Calculated properties

When InY₂ (P6₃/mmc) is calculated with DFT (r2SCAN), the unit-cell edge length a is 5.392 Å, the lattice parameter c is 6.776 Å, the D_calc is 5.697 g/cm3, the average distance from each atom to its closest neighbor is 3.205 Å, the d_min(Y–first shell) is 3.113 Å and the longest Y bond length in the first coordination shell is 3.544 Å. Experiment gives it a = 5.37, c = 6.79 Å (diffraction). When Zn₃MgSe₄ (Pm) is calculated with DFT (r2SCAN), the unit-cell edge length a is 6.642 Å, the unit-cell edge length b is 4.048 Å, the lattice parameter c is 7.030 Å, the D_calc is 4.712 g/cm3, the average distance from each atom to its closest neighbor is 2.465 Å and the β (conventional cell) is 90.03 degrees. When ZnTl₂F₄ (I4/mmm) is calculated with DFT (r2SCAN), the unit-cell edge length a is 4.099 Å, the lattice parameter c is 13.96 Å, the D_calc is 7.791 g/cm3 and the average distance from each atom to its closest neighbor is 2.268 Å. In the lab, it shows a = 4.105, c = 14.1 Å (K2NiF4 type). We ran DFT (r2SCAN) on NiB (C2/m) and found that its unit-cell edge length a is 4.771 Å, its unit-cell edge length b is 2.756 Å, its lattice parameter c is 5.533 Å, its D_calc is 6.627 g/cm3, its average distance from each atom to its closest neighbor is 1.894 Å and its mean nearest-neighbour (NN) distance of nickel for a coordination number of 4 is 2.000 Å. Measurements on NiB (CrB type, Cmcm) find a density of 7.13 g/cm³. When Zn3Hg3Se5Te (P3m1) is calculated with DFT (r2SCAN), the unit-cell edge length a is 4.214 Å, the lattice parameter c is 21.02 Å, the D_calc is 6.782 g/cm3 and the average distance from each atom to its closest neighbor is 2.547 Å. We ran DFT (r2SCAN) on Ti₃C₂As (P6₃/mmc) and found that its unit-cell edge length a is 3.158 Å, its lattice parameter c is 16.93 Å, its D_calc is 5.509 g/cm3 and its average distance from each atom to its closest neighbor is 2.219 Å. When HgZnTe2 (P-4m2) (+1.5% biaxial strain in the (001) plane) is calculated with DFT (r2SCAN), the unit-cell edge length a is 4.538 Å, the lattice parameter c is 6.258 Å, the D_calc is 6.715 g/cm3, the average distance from each atom to its closest neighbor is 2.719 Å, the d_min(Hg–first shell) is 2.837 Å and the longest Hg bond length in the first coordination shell is 2.837 Å. We ran DFT (r2SCAN) on Mg5ZnO6 (P-6m2) (at 2 GPa) and found that its unit-cell edge length a is 3.461 Å, its lattice parameter c is 12.56 Å, its D_calc is 3.604 g/cm3, its average distance from each atom to its closest neighbor is 1.998 Å, its d_min(O–first shell) is 1.998 Å and its longest O bond length in the first coordination shell is 2.134 Å. When 3R-WS₂ (R3m) is calculated with r²SCAN+rVV10, the unit-cell edge length a is 3.172 Å, the lattice parameter c is 18.71 Å, the D_calc is 7.576 g/cm3, the average distance from each atom to its closest neighbor is 2.407 Å and the mean nearest-neighbour (NN) distance of sulfur for a coordination number of 3 is 2.407 Å. Measurements on WS2 (R3m) find a = 3.162, c = 18.5 Å (3R) and a density of 7.73 g/cm³ (3R). When CsRbCaH4 (I4mm) is calculated with DFT (r2SCAN), the unit-cell edge length a is 4.539 Å, the lattice parameter c is 15.20 Å, the D_calc is 2.785 g/cm3, the average distance from each atom to its closest neighbor is 2.505 Å, the d_min(Cs–first shell) is 3.034 Å and the longest Cs bond length in the first coordination shell is 3.249 Å. We ran DFT (r2SCAN) on CuNi₂Co (R3̄m) and found that its unit-cell edge length a is 2.470 Å, its lattice parameter c is 24.49 Å, its D_calc is 9.238 g/cm3 and its average distance from each atom to its closest neighbor is 2.462 Å. We ran hybrid DFT (HSE06) on InNaK₂Br₄ (P2/m) and found that its unit-cell edge length a is 7.955 Å, its unit-cell edge length b is 4.616 Å, its lattice parameter c is 8.063 Å, its D_calc is 3.183 g/cm3, its average distance from each atom to its closest neighbor is 3.203 Å and its β (conventional cell) is 109.3 degrees. We ran HSE06+D3 on Bi2STeCl2 (P3m1) and found that its unit-cell edge length a is 4.135 Å, its lattice parameter c is 12.63 Å, its D_calc is 5.757 g/cm3, its average distance from each atom to its closest neighbor is 2.871 Å, its d_min(S–first shell) is 2.728 Å and its longest S bond length in the first coordination shell is 2.728 Å. We ran DFT (PBEsol) on In₄SiGeS₂Te₄ (Amm2) (pressure: 0.5 GPa) and found that its unit-cell edge length a is 5.890 Å, its unit-cell edge length b is 5.883 Å, its lattice parameter c is 17.54 Å, its D_calc is 6.198 g/cm3, its average distance from each atom to its closest neighbor is 2.747 Å and its d_min(Si–first shell) is 2.324 Å. When Pb₂O₃ (R3̄) is calculated with DFT (PBEsol), the unit-cell edge length a is 5.766 Å, the D_calc is 9.182 g/cm3, the average distance from each atom to its closest neighbor is 2.212 Å and the mean nearest-neighbour (NN) distance of lead for a coordination number of 3 is 2.260 Å. As measured, Pb2O3 (monoclinic, P21/c) has a density of 10.05 g/cm³. When Zn₂CdSTe₂ (Imm2) is calculated with DFT (r2SCAN), the unit-cell edge length a is 4.234 Å, the unit-cell edge length b is 4.293 Å, the lattice parameter c is 18.07 Å, the D_calc is 5.363 g/cm3, the average distance from each atom to its closest neighbor is 2.552 Å and the mean nearest-neighbour (NN) distance of sulfur for a coordination number of 4 is 2.499 Å. We ran DFT (r2SCAN) on Ca₄SeTe₃ (Cmmm) (uniaxially strained by +1.5% along [010]) and found that its unit-cell edge length a is 8.859 Å, its unit-cell edge length b is 12.73 Å, its lattice parameter c is 4.424 Å, its D_calc is 4.140 g/cm3, its average distance from each atom to its closest neighbor is 3.110 Å and its d_min(Te–first shell) is 3.131 Å. We ran DFT (r2SCAN) on CsHgInBr6 (P312) and found that its unit-cell edge length a is 7.119 Å, its lattice parameter c is 8.244 Å, its D_calc is 4.258 g/cm3 and its average distance from each atom to its closest neighbor is 2.819 Å. We ran DFT (r2SCAN) on Au₂KCs₃AsP (Pm) (-2% (001) biaxial strain) and found that its unit-cell edge length a is 6.343 Å, its unit-cell edge length b is 6.498 Å, its lattice parameter c is 7.001 Å, its D_calc is 5.704 g/cm3, its average distance from each atom to its closest neighbor is 3.011 Å and its d_min(Au–first shell) is 2.391 Å. We ran DFT (r2SCAN) on Mg₂SeTe (R3̄m) and found that its unit-cell edge length a is 4.037 Å, its lattice parameter c is 19.79 Å, its D_calc is 4.551 g/cm3 and its average distance from each atom to its closest neighbor is 2.825 Å. We ran DFT (r2SCAN) on Sr₅BaSi₂O₁₀ (Fmm2) and found that its unit-cell edge length a is 9.825 Å, its unit-cell edge length b is 10.85 Å, its lattice parameter c is 9.956 Å, its D_calc is 4.954 g/cm3, its average distance from each atom to its closest neighbor is 2.045 Å and its d_min(Si–first shell) is 1.626 Å. When Cr3Si-type AuV₃ is calculated with DFT (PBEsol), the unit-cell edge length a is 4.808 Å, the D_calc is 10.45 g/cm3 and the average distance from each atom to its closest neighbor is 2.475 Å. Experimentally, it has a = 4.88 Å (A15). When LiHfNO (P-6m2) is calculated with DFT (r2SCAN), the unit-cell edge length a is 3.607 Å, the lattice parameter c is 4.177 Å, the D_calc is 7.600 g/cm3 and the average distance from each atom to its closest neighbor is 2.083 Å. We ran DFT (r2SCAN) on Ta2TiC3 (Immm) and found that its unit-cell edge length a is 3.130 Å, its unit-cell edge length b is 4.416 Å, its lattice parameter c is 9.380 Å, its D_calc is 11.42 g/cm3 and its average distance from each atom to its closest neighbor is 2.199 Å.